First-principles data

| Compound | Space group | Case | experimental value | Theory | Remark | Result |
|---|---|---|---|---|---|---|
| Nb4MoC2N3 | #187 | - | - | r²SCAN | - | volume 10.9 A^3/atom |
| MgTa2O6 | #44 | - | MgTa2O6 (P42/mnm): volume 11.38 Å³/atom (diffraction) | PBE0 | - | volume 12.0 A^3/atom |
| MgGeAs2 | I-42d | at 2 GPa | - | HSE06 | - | calculated E_g^dir 1.711 eV |
| Ti2S | #164 | same cell size and shape as Zr2S | unstrained Ti2S (Pnnm): band gap 0 eV (metallic, no gap) | HSE12+SOC | - | calculated electronic band gap 0.00 eV |
| VFeSb | #194 | -3% [1-100] uniaxial strain | - | PBEsol+DMFT | - | maximum dynamically screened moment of a d shell in the paramagnetic state 0.631 μB; largest instantaneous d-electron local moment 2.006 μB; quasiparticle mass renormalisation 1.674 |
| BeZnSeTe | #25 | +2.4% [001] uniaxial strain | - | HSE06 | - | calculated E_g^dir 2.296 eV |
| ordered Sn0.4Si0.6 | #8 | - | - | LDA | doubtful: it includes the strain energy of another functional's geometry | E_f 0.13 eV atom⁻¹ |
| GeSi9 | R3m | - | - | PBEsol | - | wavenumber of the lowest-lying optical phonon at the Brillouin zone centre (negative if imaginary) 68.22 cm-1 |
| ordered Hf0.5Ti0.5GeO4 | #82 | at 8 GPa | - | PBEsol+DMFT | - | calculated electronic band gap 4.10 eV |
| ordered Ga0.25Al0.75N | #156 | - | - | CHGNet 0.3.0 (machine-learned potential) | - | volume 10.9 A^3/atom |
| LaCo2Sn2B | #123 | same cell size and shape as LaCo2Ga2B | - | r²SCAN | - | magnetic moment 0.26 μ_B/atom |
| LaO | #225 | - | - | WC | doubtful | density of states N(E) averaged over approximately E_F ± 0.4 eV 0.408 states/eV per atom |